DFT results

Compound; Space group; Case; Functional; Volume per atom [A^3/atom]; measured
BAl₂Sb₂As; P3m1; -; PBEsol; 23.9; -
L21 MnCo₂Al; -; -; PET-OMat-S (machine-learned potential); 11.5; -
C₄H₅ClN₂O₄; P2₁/c; pressure: 4.5 GPa; HSE06+D3; 8.7; C4H5ClN2O4 (P21/c) at ambient pressure: volume = 10.63 Å³/atom (294 K, diffraction)
SrCaNb2O6; Pmn21; +2.25% uniaxial strain along [010]; r2SCAN; 12.8; -